Simulation summary

r2SCAN meta-GGA run on Ba₃Ag₂ (R3̄), La(Ba) (14-fold site), 1 of 18 replaced finished: unit-cell edge length a = 10.56 Å, unit-cell parameter c = 19.18 Å, average bond length at the dopant site (14 nearest neighbors) = 3.750 Å, relative change in volume per atom = -0.659 %
r2SCAN meta-GGA run on Zr2Ni7 (C2/m) finished: unit-cell edge length a = 4.649 Å, b = 8.155 Å, unit-cell parameter c = 6.239 Å, theoretical density = 8.665 g/cm3, mean NN distance = 2.443 Å, conventional-cell β = 106.0 deg; vs experiment: a = 4.698 Å (experimental cell quoted from ICSD 2778, on the paper's own axes)
HSE06 hybrid DFT run on 2H-zinc sulfide, Te(S), 25% Te substitution finished: unit-cell edge length a = 3.963 Å, unit-cell parameter c = 6.500 Å, average bond length at the dopant site (4 nearest neighbors) = 2.581 Å, relative change in volume per atom = 10.59 %
r2SCAN meta-GGA run on WSi7C8 (Pm), B substituting for C (site 2 of 8), 1 in 16 finished: unit-cell edge length a = 5.451 Å, b = 3.104 Å, unit-cell parameter c = 10.29 Å, average bond length at the dopant site (4 nearest neighbors) = 1.923 Å, relative change in volume per atom = 1.457 %
r2SCAN meta-GGA run on YHOS (P2₁/m), Zr(Y), 1 of 8 replaced finished: unit-cell edge length a = 5.439 Å, b = 3.893 Å, unit-cell parameter c = 6.299 Å, average bond length at the dopant site (3 nearest neighbors) = 2.296 Å, relative change in volume per atom = -1.609 %
DFT (PBEsol) run on RbMgCrBr₆, (112̄0)-cut slab, ~10 Å thick finished: unit-cell edge length a = 7.700 Å, b = 11.51 Å, mean NN distance = 2.550 Å, height difference Δz between the highest and lowest atoms = 9.881 Å
r2SCAN meta-GGA run on Sc₂ZnAl₂ (P4/mbm) finished: unit-cell edge length a = 6.570 Å, unit-cell parameter c = 4.406 Å, theoretical density = 3.654 g/cm3, mean NN distance = 2.667 Å, minimum nearest-neighbour distance = 2.543 Å
r2SCAN meta-GGA run on perovskite YVO₃ (Pnma), Ba(Y), 12.5% Ba substitution finished: unit-cell edge length a = 5.598 Å, b = 7.612 Å, unit-cell parameter c = 5.330 Å, average bond length at the dopant site (8 nearest neighbors) = 2.659 Å, relative change in volume per atom = 1.181 %
r2SCAN meta-GGA run on PdAuBi6 (R-3) finished: unit-cell edge length a = 7.042 Å, unit-cell parameter c = 15.83 Å
DFT (PBEsol) run on Eu₂MgSi₂O₇ (P4̄2₁m) finished: unit-cell edge length a = 7.982 Å, unit-cell parameter c = 5.102 Å; vs experiment: a = 8.014, c = 5.171 Å (295 K, powder XRD)
r2SCAN meta-GGA run on hexagonal gallium nitride finished: unit-cell edge length a = 3.183 Å, unit-cell parameter c = 5.184 Å; vs experiment: a = 3.189, c = 5.185 Å (300 K)
r2SCAN meta-GGA run on Al4As3Sb (I-42m), P substituting for As (site 1 of 2), 1 in 15 finished: unit-cell edge length a = 5.794 Å, unit-cell parameter c = 11.57 Å, average bond length at the dopant site (4 nearest neighbors) = 2.413 Å, relative change in volume per atom = -0.558 %